Sn$_2$O$_3$ (tin sesquioxide) in #14 was studied in DFT-PBEsol, where its mean high-frequency relative permittivity equals 6.666 and its long-wavelength refractive index n$_∞$ averaged over polarisation directions equals 2.582.

Within HSE06+BSE, rocksalt barium oxide in #225 (+1.6% uniaxial strain along [001]) is found to have a n$_{BSE}$(589 nm) of 2.154. Experiment gives unstrained BaO (Fm-3m) a refractive index of 1.98 (at 589 nm, made by fusion).

Within DFT-HSE06, MoN$_2$Ta in #25 is found to have a transverse sound velocity v$_t$ of the polycrystalline aggregate of 4.121 km s⁻¹ and a Debye temperature from elastic wave velocities of 627.8 K.

AgCu$_3$Ru$_2$ in #38 (at 3 GPa) was studied in DFT-r2SCAN, where its maximum first-shell Ru–neighbour separation r$_{max}$ equals 2.851 angstrom and its relative change in volume ΔV/V$_0$ equals -1.556 %.

Within DFT-PBEsol, CdSeTe$_5$Zn$_5$ in #8 is found to have a longitudinal wave velocity of the polycrystalline aggregate of 3.711 km s⁻¹, a transverse sound velocity v$_t$ of the polycrystalline aggregate of 1.953 km s⁻¹ and a Debye temperature from elastic wave velocities of 214.3 K.

SrRhAl4Si2 in P4/mmm was studied in DFT-r2SCAN, where its resistivity ρ at 300 K equals 26.8 μΩ cm.

Within DFT (LDA), AlCOSc in #186 (+0.8% uniaxial strain along [1-100]) is found to have a calculated minimum direct band gap of 2.133 eV.

Within DFT-HSE06, ZnHfN2 in I-42d is found to have a calculated minimum direct band gap of 3.810 eV.

Within r2SCAN+SOC, Sn4AsI2Br3 in C2/m is found to have a calculated electronic band gap of 0.55 eV.

NaO$_9$Rb$_2$Ta$_3$ in #164 was studied in DFT (LDA), where its calculated minimum direct band gap equals 2.268 eV.

CdSe$_4$TeZn$_4$ in #160 (-0.8% biaxial strain in the (11-20) plane) was studied in SevenNet-l3i5 (machine-learned potential), where its mean atomic volume equals 25.6 A^3/atom.

Ca3In2Ga in Cmmm was studied in DFT-HSE06, where its E$_f$ equals -0.47 eV/atom.

Al$_6$IrRuTi in #99 was studied in PET-OMat-S (machine-learned potential) (remark: without LO-TO splitting), where its highest Γ-point phonon frequency equals 415 1/cm.

delafossite CuAlO2 in R-3m (-2% uniaxial strain along [0001]) was studied in PET-OMat-S (machine-learned potential), where its mean atomic volume equals 10.1 A^3/atom. When unstrained CuAlO2 (R-3m) is measured, the volume is 10.04 Å³/atom (diffraction).

Within DFT-HSE06, AsGe$_2$P$_2$SbZn$_2$ in #1 (+2.4% biaxial strain in the (001) plane) is found to have an a-axis lattice constant of 5.827 angstrom, a b lattice parameter of 5.850 angstrom, a unit-cell edge length c of 6.802 angstrom, a density of 4.770 g cm⁻³, an average nearest-neighbor distance of 2.415 angstrom and a shortest Zn–neighbor distance in the first coordination shell of 2.394 angstrom.

Within r2SCAN+D3(BJ), HfZrTi2S8 in P3m1 (-1% uniaxial strain along [11-20]) is found to have a strain averaged over the two transverse directions of 0.181 %.

Within DFT-PBEsol, L12 Pd$_3$Pt (-1% biaxial strain in the (001) plane) is found to have a lowest zone-center optical phonon frequency (negative if imaginary) of 137.2 1/cm.

Within DFT-r2SCAN, MoNb$_3$Ta$_4$ in #123 is found to have a density of 12.91 g cm⁻³, an average nearest-neighbor distance of 2.825 angstrom, an a-axis lattice constant of 3.273 angstrom, a unit-cell edge length c of 13.19 angstrom and a mean first-shell distance at the Ta site of 2.957 angstrom.

KO$_2$Rh in #194 was studied in WC, where its E$_f$ equals -1.13 eV/atom.

LaY2ZrO in P4/mmm was studied in SCAN+rVV10, where its D(E) averaged from about 0.2 eV below to about 0.2 eV above E$_F$ equals 0.978 states/eV per atom.

Within MACE-MPA-0 (machine-learned potential), Rb2TaCl6 in Fm-3m is found to have a bulk modulus K of 13 GPa.

Within DFT-PBEsol, GeSi$_2$ in #119 (-3% biaxial strain in the (001) plane) is found to have a mean atomic volume of 20.1 A^3/atom.

Within DFT-PBEsol, TiZr4 in I4/m is found to have a D(E) averaged from about 0.2 eV below to about 0.2 eV above E$_F$ of 1.461 states/eV per atom, a shear modulus (VRH average) of 32.01 GPa, a Young's modulus E in the Hill approximation of 86.64 GPa, an elastic stiffness constant C$_{11}$ of 133.7 GPa, an elastic stiffness constant C$_{12}$ of 72.29 GPa and an elastic stiffness constant C$_{13}$ of 89.07 GPa.

Within PBEsol+DMFT, Cu$_4$FeS$_4$ in #121 (+3% uniaxial strain along [001], other dimensions held) is found to have a maximum dynamically screened moment of a d shell in the paramagnetic state of 2.858 Bohr magnetons and a largest instantaneous d-shell magnetic moment of 3.051 Bohr magnetons.